1. ZnTi4N3(10-11) slab (P63/mmc): DFT-LDA surface energy 2.23 J/m²
2. Rh4Zn3Sb (I4/mmm): r2SCAN meta-GGA density 10.73 g/cm³, energy above competing phases -2 meV/atom, cohesive energy 4.10 eV/atom, states at Fermi level 0.18 per eV per atom
3. Pr2Sn3Bi (Amm2): r2SCAN meta-GGA density 8.00 g/cm³, energy above competing phases 43 meV/atom, states at Fermi level 0.37 per eV per atom
4. La3MgAlS7 (P63): r2SCAN meta-GGA (remark: no self-trapped carrier was found) hole self-trapping energy 0.00 eV
5. layered hexagonal MgMoN2, neutral N vacancy (V_N): r2SCAN meta-GGA change of the net moment by a vacancy 1 μB
6. ordered Hg0.2Cd0.8S (R3m): r2SCAN+rVV10 bulk modulus 63 GPa
7. Tl3GeTe3 (P-1): r2SCAN+rVV10 calculated band gap 0.80 eV
8. Li10BaMg2 (Fmmm): r2SCAN+rVV10 elongation of the equilibrium shape 1.04, flatness of the equilibrium shape 1.02, mean surface energy of the equilibrium shape 0.53 J/m², formation energy of a 5 nm particle 0.109 eV per atom, sphericity of the equilibrium shape 0.97
9. MnFe4Si3(1 0 0) slab (Amm2): r2SCAN meta-GGA surface energy 1.83 J/m²
10. PdGeS3 (C2/m), Na-on-Pd substitution (Na_Pd): r2SCAN+rVV10, against HSE06's band edges defect's acceptor level, above the valence-band top 0.19 eV, defect's deepest level, from the nearer band edge 0.19 eV
11. Ag8Cd4TiSi3Te8Se8 (C2): G0W0 with spin-orbit coupling calculated band gap 1.50 eV
12. LaMnAl11 (C2/m): r2SCAN meta-GGA volume 17.2 Å³ per atom
13. YInS3 (P21/m): r2SCAN meta-GGA density 3.58 g/cm³, energy above competing phases 52 meV/atom, cohesive energy 4.60 eV/atom
14. Lu24Cu7FeO48 (P-1): r2SCAN+U volume 12.2 Å³ per atom
15. Cd3TeS2 (Cmc21), elements: metals: r2SCAN+rVV10 energy of the cheapest swap of two unlike atoms 4.12 eV
16. BaS3 (P-421m), (101) surface: the study of adsorption in HSE06 (starting from r2SCAN's structures) adsorption energy of H by HSE06 0.47 eV
17. vasilite (Pd16S7), (1 1 1) surface plane: RPBE adsorption energy of O by RPBE 1.48 eV, adsorption energy of OH by RPBE 0.56 eV, adsorption energy of O less that of OH by RPBE 0.92 eV
18. Ag2CdSiSe2S2(1 0 0) slab (C2): r2SCAN meta-GGA ionization energy 5.16 eV
19. Cs6InAs3 (P21/m): r2SCAN meta-GGA formation energy -0.57 eV per atom
20. InS (indium monosulfide) (R3m): HSE06+D3 formation energy -0.63 eV per atom; vs observed: InS (Pnnm): formation enthalpy = -138.1 kJ/mol (298.15 K)
21. MgGa2SiN4 (I-42m): r2SCAN+rVV10 density 4.72 g/cm³, energy above competing phases 29 meV/atom, cohesive energy 5.02 eV/atom
22. tetragonal TlInSe2 (I4/mcm): r2SCAN+rVV10 volume 27.9 Å³ per atom; vs observed: volume = 27.77 Å³/atom (diffraction)
23. MgHgSe2 (I-42d), (110) surface: r2SCAN meta-GGA surface energy 0.35 J/m²
24. Lu3AlO6 (R-3): G0W0 with the Bethe-Salpeter equation (from r2SCAN) energy of the lowest direct exciton by G0W0 and the Bethe-Salpeter equation 6.41 eV, calculated binding energy of the exciton that the optical gap counts 0.51 eV